formula & space group & system & observed & method & remark & ionization potential [eV] \\
\hline
LaTlSSe & R3m & (11-20) surface, 6.4 Å film & - & r2SCAN & - & 4.34 \\
trigonal Ba$_3$Se$_2$Po(10$\bar{1}$0) surface & P$\bar{3}$m1 & 16.4 Å thin film & - & r2SCAN & - & 3.96 \\
trigonal Al$_4$P$_3$As(11$\bar{2}$0) surface & P3m1 & 7.8 Å thin film & - & HSE06 & - & 6.22 \\
HfTiSnS6 & R3 & sheet, 1 layer & - & N12-SX & doubtful & 7.11 \\
orthorhombic SrScAgSeTe$_2$(010) surface & Cmcm & 14.1 Å thin film & - & PBEsol & - & 3.04 \\
K2Na2HgAs2 & R-3m & (11-20) surface, 8.0 Å film & - & r²SCAN+D3(BJ)-ATM & - & 3.15 \\
monoclinic Cs$_2$Ga$_2$As$_2$O(110) surface & C2/m & 3.8 Å thin film & - & r2SCAN & - & 3.22 \\
orthorhombic silver aluminum telluride(110) surface & Pmn2$_1$ & 7.9 Å thin film & - & r2SCAN & - & 5.76 \\
Pt2SSe3 & - & sheet & - & r2SCAN & - & 6.11 \\
hexagonal perovskite cesium vanadium trichloride(11$\bar{2}$0) surface & - & 7.2 Å thin film & - & HSE06 & not the ground state & 4.68 \\
Sb2Se3 & P21/m & (010) surface, 8.0 Å film & Sb2Se3 (orthorhombic, Pbnm setting, Pnma): ionisation energy 5.13 eV ((100) face, XPS valence band edge and secondary electron cut-off) & LDA & - & 5.32 \\
orthorhombic inverse perovskite Sr$_3$SiO(001) surface & - & 10.6 Å thin film & - & HSE12s & - & 1.96 \\
orthorhombic Cd$_4$HgS$_4$Se(010) surface & Imm2 & 8.3 Å thin film & - & r2SCAN & - & 5.85 \\
Ag2GeS2Se & Cmc21 & (110) surface, 12.0 Å film & - & HSE12s & - & 6.48 \\
FrLiZnPo2 & I-4m2 & (100) surface, 9.1 Å film & - & HSE06 & - & 4.60 \\
monoclinic Sb$_6$SeTe$_8$ & C2/m & 2D slab, 2-layer-thick film & - & r²SCAN+D3(BJ) & - & 4.89 \\
Cs2PbSn2Te4 & C2/m & (010) surface, 8.8 Å film & - & HSE06 & - & 4.82 \\
tetragonal B$_2$NP(100) surface & P$\bar{4}$m2 & 13.0 Å thin film & - & LDA & - & 5.16 \\
cubic SnSSe(110) surface & F$\bar{4}$3m & 9.4 Å thin film & - & HSE06 & - & 6.11 \\
PbSn4S5 & I4 & (100) surface, 4.6 Å film & - & PBEsol & - & 4.39 \\
ZrBrCl & - & neutral antisite Cl on the Br sublattice in a sheet, calculated in a cell of 36 atoms & - & HISS & doubtful & 4.47 \\
monoclinic Tl$_5$Br$_4$I(100) surface & C2/m & 20.3 Å thin film & - & r2SCAN & - & 5.48 \\
Re2S3Se & P-1 & sheet, 1 layer & - & rev-vdW-DF2 & - & 5.83 \\
HfVO4 & P21/c & (001) surface, 14.6 Å film & - & r2SCAN & - & 4.85 \\
tetragonal Mg$_2$Cd$_3$Se$_2$Te$_3$(100) surface & I$\bar{4}$m2 & 8.9 Å thin film & - & r²SCAN+D4 & - & 5.86 \\
MgCdHgS3 & Imm2 & (010) surface, 8.2 Å film & - & PBEsol & - & 5.91 \\
antifluorite Li2S & Fm-3m & (110) surface, 10.1 Å film & - & PBEsol & - & 5.41 \\
orthorhombic RbAu$_2$PSe$_4$(010) surface & I222 & 8.0 Å thin film & - & HSE06 & - & 6.00 \\
Li2AcBS4 & I-42m & (100) surface, 9.5 Å film & - & r²SCAN+D3(BJ)-ATM & - & 6.21 \\
monoclinic CuSe$_2$Cl & P2$_1$/c & 2D slab, 1-layer & - & HISS+SOC & - & 6.76 \\
Re2 S1 Se1 Te2 & P$\bar{1}$, No. 2 & 2D form, 3-layer slab & - & r²SCAN+D3(BJ) & - & 5.05 \\
trigonal BeZn$_2$Te$_3$(11$\bar{2}$0) surface & P3m1 & 8.4 Å thin film & - & HSE06 & - & 5.78 \\